First-principles data

According to HSE06, CuCd3Zn4O8 in Cm has a largest local magnetic moment (spin contribution) of 0.759 Bohr magnetons.
According to HSEsol, a nanosheet of Sn2Ge2SSe3 (-0.5% biaxial strain in its plane) has a calculated band gap E_g of 1.26 eV.
According to SevenNet-0 (machine-learned potential), SrAl2TiO6 in R32, no. 155 has a wavenumber of the lowest-lying optical phonon at the Brillouin zone centre (negative if imaginary) of -310.4 cm-1.
At the PBE level, BaSr2P2O8 in R-3m, no. 166 (+3% biaxial strain in the (0001) plane) shows a strain perpendicular to the (0001) plane of -1.744 %.
In the lab, HfO2 (monoclinic, P21/c) shows a formation enthalpy of -1144.7 kJ/mol, or -3.9547 eV/atom (298 K). According to vdW-DF2, rutile HfO2 in P42/mnm, no. 136 (remark: doubtful: it includes the strain energy of another functional's geometry) has a heat of formation of -3.82 eV per atom.
Experiment gives LiTaO3 (R3c) a volume of 10.57 Å³/atom (293 K, diffraction). At the MACE-MPA-0 (machine-learned potential) level, ferroelectric LiTaO3 (started as R3c) shows an atomic volume of 10.9 Å^3/atom.
At the GFN1-xTB (tight binding) level, PbSi6C7 in R3m, no. 160 shows a harmonic mean of the directional hole effective masses of 1.562 m0.
According to PET-OMat-S (machine-learned potential), Pb3S2Se in I4/mmm, no. 139 (+1% biaxial strain in the (001) plane, other dimensions held) has a ΔE vs. the undeformed cell of 2.282 meV per atom and an average in-plane stress (tensile positive) of 1.268 GPa.
According to RPBE, Al3B5C in Amm2, no. 38 has a N(E) within ~0.2 eV of E_F of 0.171 states/eV per atom.
At the HSE06 level, LuYTi2O6 in P4/mmm, no. 123 shows a calculated band gap E_g of 0.00 eV.
At the PET-OMat-S (machine-learned potential) level, Cu2SSe in P3m1, no. 156 (+1% biaxial strain in the (0001) plane) shows an atomic volume of 18.9 Å^3/atom.
At the PET-OMAD-S (machine-learned potential) level, AgCuPdSn in R3m, no. 160 (at 6 GPa) shows an atomic volume of 15.2 Å^3/atom.
According to SevenNet-0+D3(BJ) (machine-learned potential), Al2PSb in Ima2 has an atomic volume of 24.0 Å^3/atom.
According to PBE, ZrMoGeSi3 in Amm2, no. 38 has an atomic volume of 15.6 Å^3/atom.
Experiment gives unstrained ZnTe (F-43m) an electronic permittivity of 7.28. According to PBEsol, ZnTe in F-43m, no. 216 (+1% biaxial strain in the (110) plane) (remark: doubtful) has a direction-averaged optical dielectric constant of 9.123.
At the PBE level, MgNiFe4O8 in R3m, no. 160 (at 6 GPa) shows a N(E) within ~0.4 eV of E_F of 0.489 states/eV per atom, a near-E_F spin polarization of -9.23 % and a largest local magnetic moment (spin contribution) of 3.786 Bohr magnetons.
At the PBEsol level, FeZrF6 in Fm-3m, no. 225 shows a N(E) within ~0.2 eV of E_F of 0.798 states/eV per atom, a near-E_F spin polarization of -100 % and a largest local magnetic moment (spin contribution) of 3.692 Bohr magnetons.
According to PBE, Ta6BSi2 in P-62m, no. 189 has a Fermi-level density of states of 0.978 states/eV per atom.
According to LDA, Ge8S2Se5Te in Pm, no. 6 has a calculated minimum direct band gap of 0.622 eV.
According to LDA, Ga3PSb2 in C222 has a ΔE vs. I-4m2 order of -8.272 meV per atom.
At the r2SCAN+rVV10 level, PdPtNi2 in R-3m shows a net spin moment of 0.57 μ_B/atom.
According to PBEsol, AuCuSn8 in C222, no. 21 (+1% uniaxial strain along [100]) (remark: doubtful) has a N(E) within ~0.2 eV of E_F of 0.463 states/eV per atom.
When TiO2 (P42/mnm) is measured, the formation enthalpy is -943.9 kJ/mol (298 K, CODATA review of thermochemical data). At the r2SCAN level, fluorite TiO2 in Fm-3m, no. 225 shows a heat of formation of -3.10 eV per atom.
At the PBE+D3(BJ) level, In4SeS3 in P1, no. 1 (+1.5% biaxial strain in the (001) plane, other dimensions held) shows a harmonic mean of the directional hole effective masses of 0.323 m0, a ΔE vs. the undeformed cell of 2.604 meV per atom and an average in-plane stress (tensile positive) of 1.176 GPa.